First-principles data

MGGAC gives WSTe [R3m] a mean electron effective mass of 0.66 electron masses. DFT (r2SCAN) gives Sc8C2BiPb3 [Amm2] a volume of 21.7 Å³ per atom. hybrid DFT (HSE06) predicts that a neutral O vacancy (next to 1 Bi, 1 Ir and 1 Sc) in Sc₂IrBiO₈ [Cmmm] (periodic cell with 24 atoms) (remark: not the ground state; doubtful) has a theoretical widest gap near the Fermi level of 1.470 eV. BEEF-vdW gives substitutional Ru on the Co site (next to 8 Co) in Fe₃Co₅ [R3̄m] (1 in every 20 substituted) (remark: doubtful: it includes the strain energy of another functional's geometry) a substitution energy of 0.50 eV. In the lab, CuSO4 (Pnma) shows an ordered moment of 1 μB (powder, for Cu, neutron diffraction). HSEsol gives CuSO4 [P-42c] a largest spin moment on one atom of 0.808 μB. r2SCAN-L predicts that ZrPdNiSn [F4̄3m] (remark: doubtful: it includes the strain energy of another functional's geometry) has a formation energy of -0.54 eV per atom. PET-MAD-S 1.6+D3(BJ) (machine-learned potential) predicts that CsKNa2Mg4Bi4 [I4mm] has a formation energy of -0.56 eV per atom. hybrid DFT (HSE06) gives a neutral P vacancy (site 1 of 5) in B₆P₅As [Cm] (24-atom cell, μ_i = μ_i(pure element)) (remark: doubtful: it includes the strain energy of another functional's geometry) a formation energy of 4.85 eV. DFT (r2SCAN) predicts that AuBi [Fm3̄m] has a formation energy of 0.02 eV per atom. DFT (LDA) gives the (112̄0) face of CoNiCu₂ [R3m] (film thickness 5.0 Å) a density of states within about 0.2 eV of the Fermi level of 1.041 states/eV per atom, a spin polarisation near the Fermi level of -62.45 % and a largest spin moment on one atom of 1.808 μB. HISS gives a neutral Ru-on-Li antisite in LiCa₂RuO₆ [P2₁/c] (periodic cell with 40 atoms) a net spin moment of the cell of 11 μB and a largest spin moment on one atom of 1.873 μB. optB88-vdW gives Si₈C₂Sn₃Ge₃ [C2] (remark: doubtful: it includes the strain energy of another functional's geometry) an energy of mixing from Si4CGe3 and Si4CSn3 in the Pmm2 structure of 20.64 meV/atom.